Task: estimate the hybrid DFT (HSE06) result for La2NiCuC (lanthanum nickel copper carbide) in P4/mmm, No. 123.
Answer: atomic volume 20.6 Å³ per atom

Task: estimate the DFT (r2SCAN) result for the Rh-Cu-Al compound Rh2CuAl5 in Pm, No. 6.
Answer: electronic DOS in a window of about ±0.2 eV centered on the Fermi energy 0.258 states/eV per atom

Q: What does DFT (PBEsol) give for AlIn3S2Se4 in P1 (remark: doubtful)?
A: The total (electronic + ionic) dielectric constant is 12.4.

Task: estimate the DFT (PBEsol) result for C54 Al2Ru (-3% biaxial strain parallel to (001), zero out-of-plane strain).
Answer: lowest ω_opt(Γ) (< 0 if imaginary) 149.0 cm^-1

Task: estimate the DFT (PBEsol) result for ZnCd4S4Se in R3m, No. 160 (+3.6% biaxial strain parallel to (0001), zero out-of-plane strain) (remark: doubtful).
Answer: average high-frequency dielectric constant 6.863 and polarization-averaged long-wavelength refractive index 2.620

Task: estimate the DFT (r2SCAN) result for RbZn2AlS4 in I-42m.
Answer: atomic volume 22.6 Å³ per atom

When CuS (hexagonal covellite, P63/mmc) is measured, the highest zone-centre phonon is 471 cm⁻¹ (film, Raman spectroscopy).
Q: What does DFT (r2SCAN) give for CuS in P63mc (remark: without LO-TO splitting)?
A: The highest Γ-point phonon frequency is 328 cm^-1.

Q: What does DFT (r2SCAN) give for the Pt-Rh compound Pt2Rh in I4/mmm, No. 139?
A: The bulk resistivity × MFP, basal plane is 3.429 10⁻¹⁶ Ω m² and the ρλ figure of merit for c-axis transport is 3.853 10⁻¹⁶ Ω m².

Task: estimate the DFT (PBEsol) result for hafnium monosulfide (HfS) in P63/mmc, No. 194.
Answer: electronic DOS in a window of about ±0.2 eV centered on the Fermi energy 0.294 states/eV per atom, average Fermi velocity 5.058 10⁵ m/s, isotropically averaged Drude plasma energy 3.879 eV, bare in-plane plasma frequency ωp,ab 3.854 eV, ħω_p,c 3.928 eV and product of resistivity and electron mean free path, averaged over directions 20.13 10⁻¹⁶ Ω m²

Q: What does DFT (LDA) give for BaCa2MgO (barium calcium magnesium oxide) in P4/mmm, No. 123 (in the unit cell of BaSr2MgO)?
A: The electronic DOS in a window of about ±0.2 eV centered on the Fermi energy is 0.637 states/eV per atom.

Q: What does DD-r2SCANH give for ordered AlP0.8As0.2 in Imm2, No. 44 (at 4 GPa)?
A: The theoretical bandgap energy is 2.24 eV.

As measured, unstrained MoTe2 (P63/mmc) has a smallest direct gap of 1.03 eV (room-temperature photoluminescence).
Task: estimate the hybrid DFT (HSE06) result for 2H-molybdenum(IV) telluride in P63/mmc, No. 194 (ε = +1% along [11-20], all other strain components zero).
Answer: theoretical min. direct gap 1.368 eV

Task: estimate the hybrid DFT (HSE06) result for Cd5MgSe4Te2 in P31m, No. 157.
Answer: theoretical bandgap energy 1.60 eV

Q: What does HSE06+D3 give for osmium tetraoxide (OsO4) in I-42m, No. 121 (remark: doubtful: two programs disagree under rVV10)?
A: The average nearest-neighbor distance is 1.701 Å, the smallest first-neighbour distance of oxygen is 1.701 Å and the longest O bond length in the first coordination shell is 1.701 Å.

Task: estimate the DFT (r2SCAN) result for SrBi2Ga2O7 (strontium bismuth gallium oxide) in R32, No. 155 (remark: without LO-TO splitting).
Answer: highest Γ-point phonon frequency 832 cm^-1

Q: What does PBEsol+D3(BJ) give for SOBr2 in P21/m, No. 11?
A: The theoretical bandgap energy is 2.08 eV.